DFT results

Calculations on MgAg2Sn (P4/mmm) with SevenNet-l3i5 (machine-learned potential) yield a volume of 20.3 Å³ per atom.
Calculations on Sr2CaLaIr (P4/mmm) with r2SCAN-L yield a volume of 40.4 Å³ per atom.
With LDA, we obtain for Zr2Ge (I4/mcm) a volume of 18.9 Å³ per atom.
With r²SCAN, we obtain for Be5Pt (F-43m) (biaxially strained by -3.6% in the (001) plane) a volume of 8.3 Å³ per atom.
With r²SCAN, we obtain for LaO2 (Immm) a volume of 16.5 Å³ per atom.
With r2SCAN+SOC, we obtain for Sn6STe5 (P-3m1) (biaxially strained by -1.5% in the (10-10) plane) a volume of 30.3 Å³ per atom.
Calculations on CoMn3Ni4 (P4/mmm) (+0.8% axial strain in the [110] direction) with PBEsol (remark: not the ground state) yield a volume of 10.5 Å³ per atom.
Calculations on lithium tetraselenophosphate (Li3PSe4) (I-42m) with r²SCAN yield a volume of 23.0 Å³ per atom.
With vdW-DF3-opt1, we obtain for CoRh3Si8 (P422) a volume of 13.6 Å³ per atom.
Calculations on WGe (P213) (-1.5% axial strain in the [111] direction) with r²SCAN yield a volume of 15.2 Å³ per atom.
When TeSeO4 (P1) is measured, the volume is 15.14 Å³/atom (diffraction). With r2SCAN+D4, we obtain for TeSeO4 (Ima2) a volume of 15.3 Å³ per atom.
With SevenNet-l3i5 (machine-learned potential), we obtain for CaZnN (P42/mmc) a volume of 16.3 Å³ per atom.
Calculations on Sn4O (Pm-3m) with TM yield a volume of 22.3 Å³ per atom.
With HSE06, we obtain for Pb2Zn2S3Te (P3m1) a volume of 28.9 Å³ per atom.
With PBEsol, we obtain for SrYAl3Ga (R3m) a volume of 20.9 Å³ per atom.
Calculations on TiNiSi4 (C2/m) with HSE06 yield a volume of 14.5 Å³ per atom.